Calculated properties

## cinnabar HgTe
HSE06 results
remark: without LO-TO splitting
highest phonon wavenumber at q = 0 (without LO–TO splitting): 183 1/cm
measured: HgTe (zinc blende, F-43m): highest zone-centre phonon 116 cm⁻¹ (film, 1.5 K, resonant Raman scattering)